Al2 As3 B3 In1 Sb3 (Cm)
functional: r2SCAN+rVV10
remark: doubtful: it includes the strain energy of another functional's geometry
mixing energy relative to Al2InB3Sb6 and Al2InB3As6 in the Cm structure: 90.07 meV per atom

As1 Sb1 Se3 (Pnma), neutral selenium on the antimony site, 40-atom cell, chemical potentials of the pure elements
functional: LDA
remark: doubtful: it includes the strain energy of another functional's geometry
E_f: 1.3 eV

Cr1 N5 Ti2 Zr2 (Immm)
functional: PBEsol
volume per atom: 10 Å^3/atom

CaMg2WO6 (P21/c)
functional: r2SCAN
calculated band gap Eg: 3.4 eV

Au1 Ni2 Sn1(110) surface (Fm-3m), film thickness 6.6 Å
functional: SevenNet-0 (machine-learned potential)
surface formation energy: 1.0 J m-2

Mo2 Ta1 W5 (Pm), neutral vacancy on the tungsten sublattice (next to 1 Mo, 1 Ta and 6 W), cell size N_atoms = 32
functional: PBEsol
density of states within about 0.4 eV of the Fermi energy: 0.533 states/eV per atom

Ag1 Cl1 Li3 P1 (R3m)
functional: PET-OMat-S (machine-learned potential)
volume per atom: 21 Å^3/atom

Ge2 Pb1 Sn1 (Pmm2), indium replacing tin, doped with 25% indium
functional: PBE+D3
density of states within about 0.4 eV of the Fermi energy: 0.236 states/eV per atom

NaGaSe2 (I4/mcm), (101) surface, 7.4 Å film
functional: PBE
mean nearest-neighbour (NN) spacing: 2.530 angstrom
separation of the film's two opposite outermost atomic planes: 6.314 angstrom
shortest nearest-neighbor distance: 2.276 angstrom

Al1 Li1 O2 (P41212), neutral aluminum on the lithium site, cell size N_atoms = 32
functional: HSE06@PBE
calculated largest energy gap near the Fermi level: 4.241 eV
calculated HOMO-LUMO gap: 2.306 eV

Cu4 Na2 S3 (C2/m)
functional: PBEsol
unit-cell parameter a: 15.97 angstrom
unit-cell parameter b: 3.758 angstrom
c lattice constant: 10.11 angstrom
cell angle beta (conventional cell): 108.0 °
experiment: a = 15.63, b = 3.86, c = 10.33 Å (diffraction, on the paper's own axes)

Hf3 O8 Zr1 (Amm2), neutral vacancy on the hafnium sublattice (site 2 of 2), cell size N_atoms = 24
functional: PBEsol
calculated largest energy gap near the Fermi level: 4.062 eV
calculated HOMO-LUMO gap: 0.000 eV

Al2 As1 P1 (Cm), neutral vacancy on the arsenic sublattice, in-plane biaxial strain of -3.6%, (11-20) orientation (pseudocubic {110}), 36-atom simulation cell, elemental phases as reference
functional: PBE
remark: doubtful: it includes the strain energy of another functional's geometry
E_f: 2.9 eV

Al1 O4 Sc1 Zn1 (R3m), magnesium replacing scandium, sublattice concentration 1/4
functional: LDA
remark: doubtful
energy of substitution: 4.6 eV

SnGe3 (C2/m)
functional: r2SCAN
density of states within about 0.2 eV of the Fermi energy: 0.053 states/eV per atom

Ga1 In1 O6 Sc2 (R3), aluminum replacing gallium, sublattice concentration 1/4
functional: PET-MAD-S 1.6 (machine-learned potential)
energy of substitution: -2.9 eV

Al2 As5 Ga1 In2(11-20) surface (R3m), film thickness 6.2 Å
functional: PBEsol
EA: 4.8 eV

InGaP2 (P3m1), (11-20) surface, 4.0 Å film
functional: r2SCAN
ionisation energy: 5.9 eV

Mo1 Se1 Te3 W1 (P3m1), neutral vacancy on the molybdenum sublattice, cell size N_atoms = 24
functional: r2SCAN
calculated HOMO-LUMO gap: 0.000 eV

HfSn2Se6 (C2/m), sheet, 2 layers
functional: PET-OMat-S+D3(BJ) (machine-learned potential)
cleavage energy Ecl: 0.4 J m-2

hcp Zn (P63/mmc)
functional: PBE
remark: doubtful: the k-mesh, or the interpolation on it, may be too coarse
unit-cell parameter a: 2.656 angstrom
c lattice constant: 4.904 angstrom
experiment: a = 2.665, c = 4.947 Å (293 K)

Ca1 Li1 N1(010) surface (Pnma), film thickness 3.6 Å
functional: TPSS
remark: doubtful: it includes the strain energy of another functional's geometry
surface formation energy: 0.8 J m-2

HfNI (R-3m), sheet, 1 layer
functional: r2SCAN
EA: 4.0 eV

C1 Si3 Sn2 (P3m1), indium replacing silicon (next to 1 Si and 3 Sn), sublattice concentration 1/12
functional: r2SCAN
unit-cell parameter a: 3.865 angstrom
c lattice constant: 9.860 angstrom
average bond length at the dopant site (4 nearest neighbors): 2.652 angstrom
relative change in volume per atom: 1.548 %